Ca3La12Ni5N15 (001) surface in P2, No. 3; r²SCAN; surface formation energy 0.93 J m⁻²
Zn3VO5 in Cmcm, No. 63; r2SCAN+U (remark: the magnetic order is undecided); net spin moment 0.16 μB/atom
YCuAlP in Pmmn, No. 59; r2SCAN+rVV10; volumetric mass density 4.69 g cm⁻³; signed distance to the hull of all other phases (positive above) 51 meV per atom; E_coh per atom 4.95 eV atom⁻¹; DOS(EF) 0.18 per eV per atom
Nb3V2Te4 in P2/m; r²SCAN; maximum on-site magnetic moment 1.26 μ_B; saturation magnetisation μ_0M_s 0.00 T; absolute DOS spin polarization at EF 0.00 %; FM stabilisation energy against the most favourable competing order -43 meV per magnetic atom
Mn2MoSi in Fm-3m, No. 225; anisotropic Eliashberg theory in r2SCAN; Tc (anisotropic Eliashberg, r2SCAN) 0.0 K
NaCr2Tc4O5F13 in C2, (001) surface; r2SCAN+U; ionization potential 6.02 eV
TcOsSb4 in P2/m, No. 10, double counting: fixed, kelvin: 600; PBEsol+DMFT at 600 K with a fixed double counting, paramagnetic; paramagnetic DMFT band gap 0.0 eV; DMFT mass enhancement 1.50; linear specific-heat coefficient γ (DMFT, per f.u.) 22.3 mJ/(mol K²); max. long-lived local moment mz (DMFT, PM phase) 0.60 μ_B; largest equal-time local moment along one axis in DMFT 1.77 μ_B
Pd2AuGaO5 in Pm; r²SCAN; E_form -0.83 eV atom⁻¹
AgSi3As5 in C2/m; r2SCAN+rVV10; volume 23.0 A^3/atom
BaSr5As3 in Cmmm, No. 65; r²SCAN; volumetric mass density 3.43 g cm⁻³; signed distance to the hull of all other phases (positive above) 106 meV per atom; E_coh per atom 3.21 eV atom⁻¹; DOS(EF) 0.22 per eV per atom
HgSb2S (0001) surface in R3m, No. 160; r2SCAN+rVV10 (remark: may be polar); surface formation energy 0.24 J m⁻²
ZrGe3 in Cmcm, No. 63, compare: mixture; BEEF-vdW; BEEF-vdW formation energy -0.323 eV atom⁻¹; σ(ΔEf) over the BEEF-vdW ensemble 0.161 eV atom⁻¹; ensemble error estimate for the energy with respect to the mixture of competing phases 41 meV per atom; proportion of ensemble members predicting it to be more stable than the competing-phase mixture 1 %
ZrTi3Mn3Fe3Si2 in P3m1, No. 156; r²SCAN; maximum on-site magnetic moment 2.30 μ_B; saturation magnetisation μ_0M_s 0.36 T; absolute DOS spin polarization at EF 6 %
Zr5B3 in R-3m, No. 166; r²SCAN; volume 16.0 A^3/atom
NbSnSb in Fmmm; r²SCAN; G 74 GPa; Young's modulus E 182 GPa
Li2Sc3P3S in R3m, (0001) surface; r²SCAN; surface formation energy 0.49 J m⁻²
YNiB in P213, No. 198, spin-paired calculation; r²SCAN; volume 14.5 A^3/atom
CuO in P42/mmc, No. 131; r2SCAN+rVV10; volume 10.7 A^3/atom; vs measured: CuO (C2/c): volume 10.11 Å³/atom (diffraction)
CsCl-type VMn (221) surface; r²SCAN; surface formation energy 2.52 J m⁻²
BaCu5As3 in Cmcm; r²SCAN; E_form -0.36 eV atom⁻¹
Nb3Ru in P4/mmm, No. 123; r²SCAN; volume 16.7 A^3/atom
Ca3Ru in Cmmm, No. 65; r²SCAN; E_form 0.12 eV atom⁻¹
BaCu3NbO5 in P2221, No. 17; r²SCAN; E_form -1.93 eV atom⁻¹
CaMnFeHfO6 in P21; r²SCAN; volume 10.8 A^3/atom